Simulation summary

Measurements on MoO2 (P21/c) find a volume of 10.83 Å³/atom (diffraction).
Task: estimate the r2SCAN result for monoclinic MoO2.
Answer: volume 11 Å^3/atom